Calculated properties

Task: estimate the PBE result for CaIr2P2 [P3221].
Answer: ΔEf -0.91 eV/atom

Task: estimate the PBE result for MgO2 [Pa-3] (compare: mixture).
Answer: PBE band gap 3.86 eV
Measurements on MgO2 (Pa-3) find an optical gap of 4.41 eV (nanostructure, UV-Vis absorption).

Q: What does r²SCAN+rVV10 give for TiP2O6 [P-31c]?
A: The V/N is 12.7 Å³/atom.

Task: estimate the HSE06 result for TeO2 [Pmc21].
Answer: calculated energy band gap 4.50 eV
Experiment gives TeO2 (amorphous) an optical gap of 3.44 eV.

Task: estimate the r²SCAN result for IrV5Si2 [Pmmm].
Answer: calculated energy band gap 0.00 eV

Task: estimate the PBE result for Pt6Rh2B [Fm-3m].
Answer: net magnetic moment μ 0.00 μB/atom

Task: estimate the r²SCAN result for face-centered cubic Au.
Answer: V/N 17.5 Å³/atom
Measurements on it find a volume of 16.96 Å³/atom (diffraction).

Q: What does DD-r²SCANH with spin-orbit coupling give for palmierite-type Nb2Ba3O8?
A: The calculated energy band gap is 7.53 eV.